First-principles data

tetragonal MoO$_8$Pb$_2$W (I$\bar{4}$) by DFT-r2SCAN -> theoretical minimum direct band gap 3.284 eV
monoclinic BeCdHgSe$_3$ (Cm) by DFT-r2SCAN -> volume 25 Å^3/atom
rhombohedral AlCaCu$_2$ (R$\bar{3}$m) by DFT-HSE06 -> average DOS within approximately ±0.2 eV of the Fermi level 0.344 states/eV per atom, Fermi-surface average of v$_F$ 9.074 10⁵ m/s, G$_H$ 32.43 GPa, E$_{Hill}$ 81.36 GPa, elastic stiffness coefficient c$_{11}$ 147.6 GPa, elastic stiffness coefficient c$_{12}$ 45.68 GPa
anti-CdI2-type dititanium oxide, uniaxially strained by -1% along [1$\bar{1}$00] by DFT-r2SCAN -> average lateral strain 0.246 %
CrFe5Ni (R3m) by MEAM (force field) -> elastic stiffness coefficient c$_{44}$ 38.13 GPa, Voigt-Reuss-Hill Poisson ratio ν$_{VRH}$ 0.379, longitudinal wave velocity of the polycrystalline aggregate 5.545 km s⁻¹, v$_t$ (polycrystal) 2.451 km s⁻¹, θ$_D$^el 362.6 K
tetragonal ordered Hf$_{0.5}$Ti$_{0.5}$S$_2$ (I$\bar{4}$) by GLLB-SC -> CBM effective mass 1.34 m_e
CoCrF6 (R-3) by DFT (LDA) -> average DOS within approximately ±0.2 eV of the Fermi level 0.797 states/eV per atom, DOS spin polarization near E$_F$ -100 %, maximum spin magnetic moment on a single atom 2.808 Bohr magnetons
alpha-Ga2O3 (R-3c), +2.4% biaxial strain in the (10-10) plane, other dimensions held by HSE06+BSE -> n(589 nm) with excitonic effects 2.057 [measured: Ga2O3 (R-3c): refractive index = 2.01 (film, 269 nm, at 633 nm, spectroscopic ellipsometry)]